Calculated properties

[Tersoff (force field)] orthorhombic tridymite (SiO2) [C2221], uniaxial strain ∥ [010]: -1%: total energy per atom referenced to zero strain = 0.434 meV atom⁻¹, applied uniaxial stress (σ > 0 for tension) = -0.840 GPa
[DFT (PBEsol)] Zr2InN MAX phase: volume per atom = 17.1 Å3/atom
[DFT (PBE)] Sn3SiO8 [C2/m], with the lattice vectors of Sn3GeO8: calculated minimum direct band gap = 0.569 eV
[DFT (PBEsol)] Mg3P2 [P-3m1]: volume per atom = 19.2 Å3/atom [experimental value: Mg3P2 (Pn-3m): volume = 20.75 Å³/atom (diffraction)]